crystal, space group, theory, cell volume per atom [Å³ per atom], experiment
Sm(OH)F2·H2O, Amm2, vdW-DF-cx, 9.9, -
ordered BaMg1.5Cd0.5Sb2, C222, r²SCAN+rVV10, 30.5, -
CsNdZnTe3, Cmcm, r²SCAN+rVV10, 37.2, "volume = 36.83 Å³/atom (153 K, diffraction)"
Cs3CuCoO5, P-1, r2SCAN, 22.0, -
zinc fluorogermanate (ZnGeF6), R-3, r2SCAN, 11.8, -
Sr2LuRuO6, P2_1/c, PBE, 13.6, volume = 13.36 Å³/atom (diffraction)
lithium nickel vanadate (LiNiVO4), Imma, PBE+U, 10.3, -
NiPtZn2, Pnma, r²SCAN+rVV10, 12.8, -
KSi2O4Cl, R-3m, r2SCAN, 20.8, -
Li2La2Si3, Cmcm, r2SCAN, 21.1, -
CaBeGe, P4/nmm, r2SCAN, 18.6, -
Li2AuAs, C2/c, HSEsol, 18.5, -